Simulation summary

formula  symmetry  system  theory  remark  calculated energy gap [eV]  lab value
SnGeHf2O6  -  atomically thin sheet, in-plane ε_xx = ε_yy = +1.5%  PBE0@PBE  -  5.06  -
moschelite (HgI)  -  -  rev-vdW-DF2  -  1.15  band gap 2.37 eV (at 300 K, by optical absorption, on a single crystal)
LiC  Immm  under uniaxial strain of +3% in the [001] direction  GW (G0W0@PBE)  -  5.38  -
B6N5P  R32  -  HSE06@PBE  -  2.60  -
Fe2Pt3Ni3  Cmmm  P = 20 GPa  DFT-PBE  -  0.00  -
YLuO3  P63/mmc  -  DFT-PBE  -  3.39  -
Ge3Hf3N8  Pm  -  TPSS  -  1.54  -
Gd2O3  P-4m2  -  DFT-PBEsol  -  1.22  Gd2O3 (cubic, Ia-3): band gap 5.4 eV
LiMgGa2Ge2  P3m1  +4.5% shear deformation between [0001] and [1-100]  DFT-PBEsol  -  0.00  -
NiCu2Zn  P4/mmm  under uniaxial strain of +1.6% in the [110] direction  revPBE  -  0.00  -
Si3Ge3N8  Pm  +0.5% biaxial strain in the (001) plane  HSE06@PBE  -  4.50  -
Ca2InTaO6  I4/m  using the Sr2InTaO6 cell parameters  HSE06@PBE  -  5.37  -
Ga2AlBN4  P3m1  P = 8 GPa  HSE06@PBE  -  4.66  -
YPtSb  F-43m  +1% biaxial strain in the (001) plane  DFT-HSE06  -  0.82  unstrained YPtSb (F-43m): band gap 0.16 eV (high-temperature resistivity)
SnPbGe2  P-4m2  -1.5% biaxial strain parallel to (110)  PW91  -  0.00  -
InGa3SeS3  P3m1  -  GW (G0W0@PBE)  -  2.01  -
Ni3Fe  R-3m  +3% biaxial strain parallel to (0001)  DFT-PBEsol  -  0.00  -
Cr2MoO9  P-3m1  on the lattice of Re2MoO9  SCAN  doubtful  0.00  -
NaLiTa2O6  Cmmm  -  DFT-PBEsol  -  2.28  -
Lu2ScZn9  P-3m1  -  DFT-PBE  -  0.00  -
AsGaS2Te  Imm2  -  DFT (LDA)  -  0.00  -
Al2PSb  R3m  P = 8 GPa  DFT-PBE  -  0.26  -
BC2As  Pmm2  -1% biaxial strain in the (100) plane  DFT-r2SCAN  -  0.00  -
GeSiO4  P-3m1  -  DFT-HSE06  -  5.82  -
Cr3InN4  Pm-3m  -  DFT-PBE  not the ground state  0.00  -
1T-NiTe2  P-3m1  -1% biaxial strain parallel to (0001)  DFT (LDA)  -  0.00  unstrained NiTe2 (P-3m1): band gap 0 eV (a metal, no gap)
zinc-blende InAs  F-43m  +2% biaxial strain parallel to (110)  WC  -  0.00  unstrained InAs (F-43m): band gap 0.35 eV (300 K)
ZrTi3Mo4Si8  C2  -  DFT-PBEsol  -  0.00  -
L12 SnPd3  Pm-3m  -  DFT-PBEsol  -  0.00  -
delta-Pd2Al3  P-3m1  -  LAK  -  0.00  -
YScInN3  P3m1  -  GW (G0W0@PBE)  -  2.01  -
In3GaSbAs3  Pm  -2.25% biaxial strain parallel to (001)  WC  -  0.00  -